Simulation summary

Crystal, Space group, Case, Functional, Mean atomic volume [Å^3/atom], observed
Al4P2AsSb, Pmm2, -, GFN1-xTB (tight binding), 22.2, -
beta-GaSe, P63/mmc, +0.75% uniaxial strain along [1-100], PET-OMat-S+D3(BJ) (machine-learned potential), 24.7, unstrained GaSe (P63/mmc): volume 24.24 Å³/atom (diffraction)